First-principles data

Compound & Symmetry & experiment & Theory & Result \\
\hline
Sr3LaP3 & R3c & - & DFT-r2SCAN & electronic dielectric constant 8.58 \\
Nb$_{3}$TiHf$_{2}$O$_{9}$N$_{3}$ & P2$_{1}$ & - & DFT-HSE06 & electronic dielectric constant 6.25; lowest optical phonon frequency at Γ 55 cm⁻¹; top of the phonon spectrum at Γ with the LO–TO correction applied 829 cm⁻¹ \\
MgAl2Ti3O10 & Cm & - & DFT-r2SCAN & electronic dielectric constant 4.27; lowest optical phonon frequency at Γ 130 cm⁻¹; top of the phonon spectrum at Γ with the LO–TO correction applied 931 cm⁻¹; lowest polar phonon frequency 182 cm⁻¹; zero-frequency birefringence 0.88 \\
wolframite-type TaScO$_{4}$ & - & - & DFT-r2SCAN & electronic dielectric constant 4.66; lowest optical phonon frequency at Γ 116 cm⁻¹; top of the phonon spectrum at Γ with the LO–TO correction applied 835 cm⁻¹; average polar-mode frequency ⟨ω⟩ 273 cm⁻¹; lowest principal static relative permittivity 18.7 \\
rutile GeO$_{2}$ & P4$_{2}$/mnm & electronic permittivity = 4.4 (along c) & B3LYP & electronic dielectric constant 3.94; lowest optical phonon frequency at Γ 177 cm⁻¹; top of the phonon spectrum at Γ with the LO–TO correction applied 835 cm⁻¹ \\
Cs2LiTaO4 & Fddd & - & r²SCANh & electronic dielectric constant 2.64; lowest optical phonon frequency at Γ -25 cm⁻¹; top of the phonon spectrum at Γ with the LO–TO correction applied 851 cm⁻¹ \\
InSi$_{2}$P & Pmm2 & - & DFT-r2SCAN & electronic dielectric constant 11.08 \\
HgCaO$_{2}$ & R$\bar{3}$m & - & r²SCAN0 & electronic dielectric constant 3.54; lowest optical phonon frequency at Γ 124 cm⁻¹; top of the phonon spectrum at Γ with the LO–TO correction applied 770 cm⁻¹ \\